Formula  Space group  System  measured  Functional  Remark  Computed Eg [eV]
orthorhombic Li3 O4 P1  Pnma  -3% biaxial (001) strain at constant perpendicular cell length  unstrained Li3 O4 P1 (γ, Pnma): band gap 8.0 eV (single crystal)  r²SCAN  -  7.0
tetragonal Al2 Lu1 O6 Y1  P4/mmm  -  -  GGA-PBEsol  -  2.9
InGa3As3Sb  Amm2  -  -  GGA-PBEsol  -  0.0
rock-salt NaF  Fm3̄m  -  optical gap 10.71 eV  rSCAN  -  7.3
orthorhombic K1 O6 Sc1 Sn2  Amm2  -  -  TPSS  -  1.5
monoclinic Ge3 Sn5  Cm  +1% strain applied along the [010] axis  -  rSCAN  -  0.0
PbSnO3  Pm-3m  on the lattice of PbTiO3  unstrained PbSnO3 (Fd-3m): band gap 2.8 eV (powder, UV-vis diffuse reflectance)  HSE06  -  4.1
monoclinic Hg1 Se2 Zn1  P2  using the HgZnS₂ cell parameters  -  GGA-PBE  -  0.2
MoCo2  Fd-3m  -  -  LDA (VWN)  -  0.0
tetragonal O2 Ti1  P4₂/nmc  -  O2 Ti1 (phase not stated): band gap 3.0 eV (298 K)  HSE06  -  4.1
rhombohedral Co4 Fe2 In1 Pb1  R3̄m  -  -  r²SCAN  -  0.0
monoclinic Ge1 O8 Si3  P2/m  (001) in-plane biaxial strain of -1%  -  HSE06@PBE  -  5.7
trigonal Cr3 Mo4 N8 Ti1  P3m1  pressure: 4 GPa  -  GGA-PBEsol  -  0.0
rhombohedral Sb  R3̄m  pressure: 1.5 GPa  Sb (amorphous) at ambient pressure: band gap 0.1 eV  r²SCAN  -  0.0
columbite MgNb₂O₆  -  -  optical gap 4.2 eV (single crystal, 15 K, optical absorption edge)  GGA-PBEsol  -  3.6
B3 AlP  -  (001) in-plane biaxial strain of +1.6%  unstrained AlP (F-43m): band gap 2.5 eV (0 K)  GW (G₀W₀@PBE)  -  2.2
S3 Sb2  -  2D form  -  GGA-PBEsol  -  1.1
2H-WSe₂  -  +3.6% biaxial (0001) strain at constant perpendicular cell length  unstrained WSe2 (2H, P63/mmc): band gap 1.2 eV (bulk, indirect)  HSE06@PBE  -  1.3
hexagonal Al1 In1 O2 Ti4  P6̄m2  (101̄0) in-plane biaxial strain of -0.8%  -  PBEsol+U  -  0.0
hexagonal C2 W1 Zr1  P6̄m2  -  -  WC  -  0.0
trigonal Li1 Na1 O6 Sn4  P3̄m1  using the NaLiNi₄O₆ cell parameters  -  GGA-PBE  -  0.0
trigonal S5 Se1 Sn3  P3m1  pressure: 1.5 GPa  -  GW (G₀W₀@PBE)  -  1.4
monoclinic C4 Ge1 Si3 Sn2  Cm  +3% biaxial (001) strain at constant perpendicular cell length  -  GGA-PBEsol  -  0.0
monoclinic Ge1 Ni1 Pd1 Si1  P2₁/m  +4.5% biaxial (001) strain at constant perpendicular cell length  -  GGA-PBE  -  0.0
rhombohedral Ge3 Ru4 Si1  R3  +2% biaxial (112̄0) strain at constant perpendicular cell length  -  HSE06  doubtful: the step to a band edge, which was taken from another method's bands, may not hold here  0.6
cubic LaAlO₃  Pm3̄m  +3% biaxial (110) strain at constant perpendicular cell length  unstrained LaAlO3 (perovskite): band gap 5.6 eV (d-state bandgap)  GW (G₀W₀@PBEsol)  -  4.6
tetragonal I1 In1 P1 Sc1  P4mm  pressure: 4.5 GPa  -  r²SCAN  -  0.0
zinc-blende InP  F4̄3m  -  band gap 1.34 eV (298 K)  TASK  -  1.8
tetragonal Cd4 Se1 Te3  P4̄m2  -  -  GGA-PBE  -  0.6
tetragonal O6 Pb2 Ti1 Zr1  P4mm  -  -  B3LYP  -  4.0
Cd2SeTe  R3m  -  -  revTPSS  -  0.4
half-Heusler LuPtBi  -  -  -  GGA-PBE  -  0.0